DFT results

compound, space group, system, lab value, method, remark, result
CoFe, Imma, initially C2/m, -, MEAM (force field), -, energy per atom referenced to the Imma structure 0.00 meV per atom
ZrTl, P4/nmm, -, -, rev-vdW-DF2, doubtful: it includes the strain energy of another functional's geometry, heat of formation 0.06 eV/atom
TiWO5, Pmn21, -, -, PBE, -, heat of formation -2.46 eV/atom
MnCoTe2, Pmma, -, -, PBEsol, -, longest Te–neighbour distance in the first coordination sphere 2.694 Å
Sb2Se2Te, -, "sheet, +3% biaxial strain in its plane", -, LAK, -, theoretical energy gap 0.70 eV
SiSn, Fm-3m, "+1.5% biaxial strain in the (001) plane, other dimensions held", -, PBE, -, average nearest-neighbor distance 2.827 Å; minimum first-shell distance around Si 2.827 Å; longest Si–neighbour distance in the first coordination sphere 2.869 Å
InAl5Sb6, P31m, "+2.4% biaxial strain in (10-10), no Poisson relaxation", -, PBE, -, average nearest-neighbor distance 2.743 Å; minimum first-shell distance around Al 2.712 Å; longest Al–neighbour distance in the first coordination sphere 2.770 Å
Pb2CdS3, P-3m1, -, -, PET-MAD-S 1.6 (machine-learned potential), -, frequency of the lowest Γ-point optical mode (negative values denote imaginary frequencies) 30.09 cm^-1
SnSiO4, I-4, -, -, revPBE, -, heat of formation -1.81 eV/atom
Se, C2/m, -, "Se (P21/c): volume 28.47 Å³/atom (173 K, diffraction)", PBE+D3(BJ), -, cell volume per atom 22.0 Å3/atom
omeiite (OsAs2), -, -, -, PET-MAD-S 1.6 (machine-learned potential), -, bulk modulus B_0 162 GPa
Ru2B3, P63/mmc, -, volume 9.36 Å³/atom (diffraction), r2SCAN, -, cell volume per atom 9.4 Å3/atom
Ga3AlP4, Cm, -, -, LDA, -, cell volume per atom 19.7 Å3/atom
Ruddlesden-Popper Sr2TiO4, I4/mmm, at p = 15 GPa, "Sr2TiO4 (I4/mmm) at ambient pressure: density 4.7 g/cm³; Sr2TiO4 (tetragonal Ruddlesden-Popper n=1, I4/mmm) at ambient pressure: a = 3.89, c = 12.609 Å (ceramic, powder XRD)", PBEsol, -, unit cell dimension a 3.763 Å; unit-cell edge length c 12.16 Å; mass density 5.536 g/cm^3; average nearest-neighbor distance 2.037 Å; minimum first-shell distance around O 1.881 Å; longest O–neighbour distance in the first coordination sphere 1.957 Å
Ti2VWSi8, C222, ε_biax = -3% in the (001) plane, -, PBE, -, cell volume per atom 13.0 Å3/atom
TiVO4, C2/c, -, -, HSE06+D3(BJ)-ATM, -, largest local spin magnetic moment μ_spin 0.843 Bohr magnetons
CsCl-type CsAu, Pm-3m, -2% uniaxial strain along [110], "unstrained CsAu (CsCl type, Pm-3m): density 7.065 g/cm³", PBE, -, mass density 6.619 g/cm^3; average nearest-neighbor distance 3.743 Å; minimum first-shell distance around Cs 3.743 Å; longest Cs–neighbour distance in the first coordination sphere 3.806 Å; strain averaged over the two transverse directions 0.538 %
Ga4AlBN6, P3m1, -, -, HSE06@PBE, -, theoretical energy gap 3.79 eV
CoAlNi, P3m1, -, -, revPBE, -, total magnetic moment per atom 0.00 μ_B/atom
BaSnO2Te, P4/mmm, -, -, PBE, without LO-TO splitting, ω_max(Γ) 212 cm^-1
Sr2BrI3, P3m1, -, -, HSE06@PBE, -, theoretical energy gap 4.81 eV
In4GaAlAs6, Cm, -, -, r2SCAN, -, theoretical direct band gap 0.455 eV
GeZnSi2O6, R3, -, -, SevenNet-l3i5 (machine-learned potential), doubtful: it relaxed to a cell whose proportions differ from the given one's by over 8%, bulk modulus B_0 38 GPa
Y2Al2GeSi, Amm2, at p = 16 GPa, -, r2SCAN, -, electronic DOS in a window of about ±0.2 eV centered on the Fermi energy 0.243 states/eV per atom
Gd2CoSi2, C2/m, -, volume 19.35 Å³/atom (diffraction), PBE+U, -, cell volume per atom 19.5 Å3/atom
SnSi5, P3m1, ε_biax = +0.5% in the (0001) plane, -, PBE, -, E_strain 0.617 meV per atom; mean in-plane stress σ_∥ (positive = tensile) 0.856 GPa
BaAg2Se2, I4/mmm, ε_biax = +1% in the (001) plane, -, PBE, -, cell volume per atom 25.8 Å3/atom
AgTe, F-43m, -, -, PW91, doubtful: it includes the strain energy of another functional's geometry, energy per atom referenced to the Pnma structure 98.72 meV per atom
CePbGa2O6, R32, -, -, HSE06, -, theoretical direct band gap 1.449 eV
K2ZnO2, Immm, -, -, MACE-MPA-0 (machine-learned potential), -, frequency of the lowest Γ-point optical mode (negative values denote imaginary frequencies) -124.4 cm^-1
OsIrSe4, P2/m, -, -, LDA, -, electronic DOS in a window of about ±0.2 eV centered on the Fermi energy 1.004 states/eV per atom
In4PSb3, P-4m2, -, -, PET-MAD-S 1.6 (machine-learned potential), -, bulk modulus B_0 48 GPa